tetragonal Co₅PtCu intermetallic (space group I4mm, tetragonal) by EAM (force field) (remark: without LO-TO splitting) => highest phonon wavenumber at q = 0 (without LO–TO splitting) 301 cm⁻¹
cubic MgNbCu₂ intermetallic (space group Fm3̄m, cubic) by LDA (remark: without LO-TO splitting) => highest phonon wavenumber at q = 0 (without LO–TO splitting) 325 cm⁻¹
hexagonal H₄NiNBr₃ (space group P6₃, hexagonal) by PET-OMat-S (machine-learned potential) (remark: without LO-TO splitting) => highest phonon wavenumber at q = 0 (without LO–TO splitting) 3333 cm⁻¹
hexagonal ruthenium germanide Ru₃Ge (space group P6₃/mmc, hexagonal) by MACE-MPA-0 (machine-learned potential) (remark: without LO-TO splitting) => highest phonon wavenumber at q = 0 (without LO–TO splitting) 212 cm⁻¹
monoclinic In₃Al₂GaN₅P (space group Cm, monoclinic) by PET-OMat-S (machine-learned potential) (remark: without LO-TO splitting) => highest phonon wavenumber at q = 0 (without LO–TO splitting) 642 cm⁻¹
tetragonal ordered NiCd₀.₅Zn₀.₅Se₂ (space group I4̄2m, tetragonal) by PET-OMat-S (machine-learned potential) (remark: without LO-TO splitting) => highest phonon wavenumber at q = 0 (without LO–TO splitting) 249 cm⁻¹
phenacite-type zinc germanate by B3LYP (remark: without LO-TO splitting) => highest phonon wavenumber at q = 0 (without LO–TO splitting) 784 cm⁻¹ [measured: highest zone-centre phonon = 802 cm⁻¹ (micro-Raman)]
monoclinic ordered Sr₀.₅Ca₀.₅P₂ (space group C2, monoclinic) by PET-MAD-S 1.6 (machine-learned potential) (remark: without LO-TO splitting) => highest phonon wavenumber at q = 0 (without LO–TO splitting) 410 cm⁻¹
monoclinic silver cadmium aluminum telluride AgCdAlTe₃ (space group Cm, monoclinic) by PET-MAD-S 1.6 (machine-learned potential) (remark: without LO-TO splitting) => highest phonon wavenumber at q = 0 (without LO–TO splitting) 323 cm⁻¹
monoclinic BaSbSe₂F (space group P2₁/c, monoclinic) by SevenNet-l3i5+D3(BJ) (machine-learned potential) (remark: without LO-TO splitting) => highest phonon wavenumber at q = 0 (without LO–TO splitting) 283 cm⁻¹
tetragonal Co₄NiAl₃ intermetallic (space group P4mm, tetragonal) by EAM (force field) (remark: doubtful: it relaxed to a cell whose proportions differ from the given one's by over 8%; without LO-TO splitting) => highest phonon wavenumber at q = 0 (without LO–TO splitting) 403 cm⁻¹
trigonal Pb₃Mg₃S₂Se₄ (space group P3̄m1, trigonal) by SevenNet-l3i5 (machine-learned potential) (remark: without LO-TO splitting) => highest phonon wavenumber at q = 0 (without LO–TO splitting) 258 cm⁻¹
Li2MgI4 (space group Cmmm) by PET-OMat-S (machine-learned potential) (remark: without LO-TO splitting) => highest phonon wavenumber at q = 0 (without LO–TO splitting) 279 cm⁻¹
wurtzite aluminum phosphide, (0001)-plane biaxial strain: -1.5% by PBEsol (remark: without LO-TO splitting) => highest phonon wavenumber at q = 0 (without LO–TO splitting) 446 cm⁻¹
tetragonal TaMnNi₂ intermetallic (space group P4/mmm, tetragonal) by PBEsol (remark: without LO-TO splitting) => highest phonon wavenumber at q = 0 (without LO–TO splitting) 270 cm⁻¹
CdGeTeO6 (space group P312) by SevenNet-l3i5 (machine-learned potential) (remark: without LO-TO splitting) => highest phonon wavenumber at q = 0 (without LO–TO splitting) 667 cm⁻¹
trigonal strontium copper zinc antimonide Sr₃Cu₂Zn₂Sb₄ (space group P3̄m1, trigonal) by PBEsol (remark: without LO-TO splitting) => highest phonon wavenumber at q = 0 (without LO–TO splitting) 188 cm⁻¹
tetragonal Pb₂CdSTe₂ (space group I4/mmm, tetragonal) by SevenNet-0 (machine-learned potential) (remark: without LO-TO splitting) => highest phonon wavenumber at q = 0 (without LO–TO splitting) 249 cm⁻¹
orthorhombic NiGe₃S₄ (space group Pmmm, orthorhombic) by SevenNet-0 (machine-learned potential) (remark: without LO-TO splitting) => highest phonon wavenumber at q = 0 (without LO–TO splitting) 220 cm⁻¹
TiWPtSi3 (space group Amm2) by PET-OMat-S (machine-learned potential) (remark: without LO-TO splitting) => highest phonon wavenumber at q = 0 (without LO–TO splitting) 332 cm⁻¹
orthorhombic Sc₂PSe (space group Pmmn, orthorhombic) by HSE06 (remark: without LO-TO splitting) => highest phonon wavenumber at q = 0 (without LO–TO splitting) 360 cm⁻¹
trigonal scandium tin nitride Sc₂SnN₃ (space group P3̄m1, trigonal) by PET-OMAD-S (machine-learned potential) (remark: without LO-TO splitting) => highest phonon wavenumber at q = 0 (without LO–TO splitting) 531 cm⁻¹
hexagonal NiSnPd₃Al intermetallic (space group P6̄m2, hexagonal) by PET-OMat-S (machine-learned potential) (remark: without LO-TO splitting) => highest phonon wavenumber at q = 0 (without LO–TO splitting) 248 cm⁻¹
trigonal indium gallium aluminum nitride InGa₂Al₃N₆ (space group P3m1, trigonal), (0001)-plane biaxial strain: -2.25% by PBEsol (remark: without LO-TO splitting) => highest phonon wavenumber at q = 0 (without LO–TO splitting) 849 cm⁻¹